Calculated properties

DFT (PBE) run on K2TaCl6 (space group I4/mmm) finished: V/N = 29 Å³ per atom; vs observed: K2TaCl6 (Fm-3m): volume = 27.72 Å³/atom (293 K, diffraction)
DFT-LDA run on AlIr, (110)-oriented film, ≈11-Å-thick layer finished: electron work function = 5.5 eV
PBE+U run on Pb2TiSnO6 (space group Fm-3m) finished: average electron effective mass = 0.31 m_e
DFT (r2SCAN) run on PdTh (space group Pnma, No. 62) finished: unit-cell edge length a = 7.306 Å, unit cell dimension b = 4.577 Å, length of lattice vector c = 5.842 Å, crystallographic density D_x = 11.51 g/cc, mean NN distance = 2.990 Å, min. internuclear distance = 2.954 Å; vs observed: a = 7.249, b = 4.571, c = 5.856 Å (diffraction, on the paper's own axes)
PET-OMat-S (machine-learned potential) run on AgLi3 (space group Fm-3m, No. 225), (110) face, 11.3 Å thin film finished: surface energy = 0.5 J/m²
DFT (PBE) run on B2 PdCu (space group Pm-3m), (110) surface, 14.7 Å film (remark: doubtful) finished: density of states within about 0.2 eV of the Fermi energy = 0.649 states/eV per atom
hybrid DFT (HSE06) run on rutile MnF2, substitutional bismuth impurity at the manganese site, 1 out of 8 (remark: doubtful: the run may have ended in a false, metastable or unconverged electronic or spin state) finished: net spin magnetic moment per cell = 4 Bohr magnetons
DFT (r2SCAN) run on InGa2PAs2 (space group Cm), Ge substituting for P, 1 in 5 (remark: doubtful) finished: substitution energy = 1.6 eV
optB88-vdW run on WTaSe4 (space group P-6m2, No. 187), neutral selenium vacancy (next to 3 Ta), periodic cell with 24 atoms (remark: doubtful) finished: density of states within about 0.4 eV of the Fermi energy = 0.342 states/eV per atom
PW91 run on Fe3Co (space group P4/mmm, No. 123), (110) face, 7.9 Å thin film (remark: doubtful: it includes the strain energy of another functional's geometry) finished: surface energy = 2.6 J/m²
DFT (PBEsol) run on PtPdSi2 (space group Pmc21), (010) surface, 6.0 Å film finished: density of states within about 0.2 eV of the Fermi energy = 0.471 states/eV per atom
DFT (r2SCAN) run on ScYSiO5 (space group C2, No. 5), substitutional chlorine impurity at the oxygen site (site 3 of 10), 1 out of 20 finished: substitution energy = 5.9 eV